formula & space group & system & method & remark & result & expt. \\
\hline
MgLa2TiO6 & P21/c & - & DFT (PBEsol) & - & lattice constant a 5.524 angstrom; unit-cell edge length b 5.574 angstrom; cell length c 9.567 angstrom; ρ 6.151 g/cc; average nearest-neighbor distance ⟨dNN⟩ 2.052 angstrom; β (conventional cell) 125.2 deg & a = 5.564 Å (powder XRD, on the paper's own axes) \\
orthorhombic MgGeN2 & Pna21 & - & DFT (PBE) & - & lattice constant a 5.550 angstrom; unit-cell edge length b 6.659 angstrom; cell length c 5.223 angstrom; ρ 4.300 g/cc; average nearest-neighbor distance ⟨dNN⟩ 1.929 angstrom; minimum interatomic distance 1.870 angstrom & a = 5.502, b = 6.625, c = 5.184 Å (293 K, powder XRD, on the paper's own axes), density = 4.41 g/cm³ (X-ray density, X-ray powder diffraction) \\
HfWO4 & P2_1, monoclinic & - & DFT (PBE) & - & lattice constant a 5.080 angstrom; unit-cell edge length b 5.041 angstrom; cell length c 5.328 angstrom; ρ 10.62 g/cc; average nearest-neighbor distance ⟨dNN⟩ 2.069 angstrom; β (conventional cell) 102.2 deg & - \\
CaAl2Si2 & P-3m1, trigonal & - & DFT (PBEsol) & - & lattice constant a 4.133 angstrom; cell length c 6.999 angstrom & a = 4.13, c = 7.145 Å (single crystal, single-crystal X-ray diffraction) \\
SrFe4Sb12 & Im-3 & Ru substituting for Fe, 12.5% Ru & DFT (PBE) & - & lattice constant a 9.244 angstrom; ⟨dNN⟩ (dopant site, 6-fold coordination) 2.633 angstrom; atomic volume change ΔΩ/Ω0 0.864 % & - \\
rock-salt NaCl & Fm-3m, cubic & - & DFT (PBE) & - & lattice constant a 5.702 angstrom & a = 5.63 Å (X-ray diffraction) \\
cubic cobaltosic oxide & - & C dopant on an O site, 6.25% C doping & DFT (PBE) & doubtful: the cells may be in different spin or electronic states, so their differences needn't come from the stated change & lattice constant a 8.095 angstrom; ⟨dNN⟩ (dopant site, 4-fold coordination) 1.868 angstrom; atomic volume change ΔΩ/Ω0 2.331 % & - \\
TaNbCN & P3m1, trigonal & Se dopant on a C site, 1-in-9 replacement & DFT (PBEsol) & - & lattice constant a 3.037 angstrom; cell length c 5.531 angstrom; ⟨dNN⟩ (dopant site, 6-fold coordination) 2.410 angstrom; atomic volume change ΔΩ/Ω0 3.383 % & - \\
PdNiGe & P4/nmm, tetragonal & Fe dopant on a Pd site, 25% Fe doping & DFT (PBE) & - & lattice constant a 3.624 angstrom; cell length c 6.248 angstrom; ⟨dNN⟩ (dopant site, 13-fold coordination) 2.839 angstrom; atomic volume change ΔΩ/Ω0 -1.643 % & - \\
Ta2WMo2 & Cm & - & DFT (PBE) & - & lattice constant a 13.17 angstrom; unit-cell edge length b 4.549 angstrom; cell length c 2.819 angstrom; ρ 14.64 g/cc; average nearest-neighbor distance ⟨dNN⟩ 2.729 angstrom; β (conventional cell) 97.63 deg & - \\
Ga2CS & Cm, monoclinic & with +3.6% equibiaxial strain parallel to (10-10) in the ordered crystal's frame & DFT (PBEsol) & - & lattice constant a 5.966 angstrom; unit-cell edge length b 3.625 angstrom; cell length c 6.355 angstrom & - \\
gamma′-Pt3Al & - & Fe dopant on an Al site, 1-in-8 replacement & DFT (PBE) & - & lattice constant a 3.916 angstrom; ⟨dNN⟩ (dopant site, 12-fold coordination) 2.762 angstrom; atomic volume change ΔΩ/Ω0 -0.061 % & - \\
Li4SrS2Br2 & P4/mmm & Hg substituting for Li, 1 in 16 & DFT (PBE) & - & lattice constant a 4.470 angstrom; cell length c 10.97 angstrom; ⟨dNN⟩ (dopant site, 2-fold coordination) 2.706 angstrom; atomic volume change ΔΩ/Ω0 1.997 % & - \\
stishovite (silicon(IV) oxide) & - & - & DFT (PBEsol) & - & lattice constant a 4.187 angstrom; cell length c 2.676 angstrom & a = 4.18, c = 2.667 Å (stishovite) \\
hexagonal gallium mononitride & - & - & DFT (r2SCAN) & - & lattice constant a 3.183 angstrom; cell length c 5.184 angstrom & a = 3.189, c = 5.186 Å (wurtzite, single crystal, 5e+19 carriers per cm³, 298 K, platelets grown at high pressure, high free-electron concentration, X-ray diffraction) \\
PdNiAs & P31m & - & DFT (PBE) & - & lattice constant a 6.240 angstrom; cell length c 3.783 angstrom & - \\
ordered YIn0.5Ga0.5AlN3 & P1, triclinic & - & DFT (PBE) & - & lattice constant a 5.348 angstrom; unit-cell edge length b 5.966 angstrom; cell length c 5.980 angstrom & - \\
W3Ge2Si4 & I4/mmm, tetragonal & Al dopant on a Ge site, 10% Al doping & DFT (PBE) & - & lattice constant a 3.265 angstrom; cell length c 24.07 angstrom; ⟨dNN⟩ (dopant site, 10-fold coordination) 2.683 angstrom; atomic volume change ΔΩ/Ω0 -0.079 % & - \\
carborundum (SiC) & Amm2, orthorhombic & with +3% equibiaxial strain parallel to (001) in the ordered crystal's frame & DFT (PBEsol) & - & lattice constant a 3.180 angstrom; unit-cell edge length b 6.475 angstrom; cell length c 8.802 angstrom & - \\
Nb2ZrC3 & P-3m1 & O substituting for C (next to 3 Nb and 3 Zr), 16.7% O & DFT (PBE) & - & lattice constant a 3.217 angstrom; cell length c 7.943 angstrom; ⟨dNN⟩ (dopant site, 6-fold coordination) 2.399 angstrom; atomic volume change ΔΩ/Ω0 0.395 % & - \\
ordered NiGe0.5Si0.5 & Pmc2_1, orthorhombic & - & DFT (PBEsol) & - & lattice constant a 3.376 angstrom; unit-cell edge length b 5.646 angstrom; cell length c 5.226 angstrom; ρ 7.272 g/cc; average nearest-neighbor distance ⟨dNN⟩ 2.291 angstrom; minimum interatomic distance 2.266 angstrom & - \\
TiVCo2Si2 & P2_1/m, monoclinic & - & DFT (LDA) & - & lattice constant a 5.912 angstrom; unit-cell edge length b 3.573 angstrom; cell length c 6.711 angstrom; ρ 6.393 g/cc; average nearest-neighbor distance ⟨dNN⟩ 2.316 angstrom; β (conventional cell) 90.74 deg & - \\
Al5Sb4Bi & I-4m2, tetragonal & Te dopant on a Bi site, 1-in-5 replacement & DFT (PBE) & - & lattice constant a 4.434 angstrom; cell length c 31.44 angstrom; ⟨dNN⟩ (dopant site, 4-fold coordination) 2.791 angstrom; atomic volume change ΔΩ/Ω0 0.585 % & - \\
wurtzite indium mononitride & P6_3mc, hexagonal & Ti dopant on an In site, 1-in-18 replacement & DFT (r2SCAN) & - & lattice constant a 3.539 angstrom; cell length c 5.720 angstrom; ⟨dNN⟩ (dopant site, 4-fold coordination) 1.960 angstrom; atomic volume change ΔΩ/Ω0 -0.838 % & - \\
Al6P5N & P31m, trigonal & - & DFT (PBE) & - & lattice constant a 6.494 angstrom; cell length c 6.131 angstrom; ρ 2.453 g/cc; average nearest-neighbor distance ⟨dNN⟩ 2.186 angstrom; average nearest-neighbor distance for aluminum atoms 2.088 angstrom & - \\
Fe3PdN & Pm-3m, cubic & O dopant on a N site, 25% O doping & DFT (PBEsol) & - & lattice constant a 3.809 angstrom; ⟨dNN⟩ (dopant site, 6-fold coordination) 1.940 angstrom; atomic volume change ΔΩ/Ω0 0.764 % & - \\
rhombohedral elemental antimony & - & substitutional Pb impurity, 1-in-32 replacement & DFT (PBE) & - & lattice constant a 4.366 angstrom; cell length c 11.61 angstrom; ⟨dNN⟩ (dopant site, 3-fold coordination) 3.048 angstrom; atomic volume change ΔΩ/Ω0 -0.025 % & - \\
InNbC2 & P63mc & - & DFT (PBEsol) & - & lattice constant a 3.530 angstrom; cell length c 11.27 angstrom & - \\
MnFe2Ni9 & P4/mmm, tetragonal & Au dopant on a Ni site (site 2 of 4), 5.56% Au doping & DFT (PBEsol) & - & lattice constant a 3.550 angstrom; cell length c 10.48 angstrom; ⟨dNN⟩ (dopant site, 12-fold coordination) 2.558 angstrom; atomic volume change ΔΩ/Ω0 3.011 % & - \\
RuCuAl4 & R-3m, rhombohedral & - & DFT (r2SCAN) & - & lattice constant a 4.081 angstrom; cell length c 20.29 angstrom & - \\
ordered Ta0.5Nb0.5C & Pmm2, orthorhombic & - & DFT (PBE) & - & lattice constant a 2.878 angstrom; unit-cell edge length b 3.054 angstrom; cell length c 5.291 angstrom; ρ 10.63 g/cc; average nearest-neighbor distance ⟨dNN⟩ 2.272 angstrom; average bond length from C to its 6 closest atoms 2.276 angstrom & - \\
ordered Hf0.5Zr0.5N & Pm, monoclinic & - & DFT (r2SCAN) & - & lattice constant a 5.585 angstrom; unit-cell edge length b 3.216 angstrom; cell length c 7.906 angstrom; β (conventional cell) 90.07 deg & - \\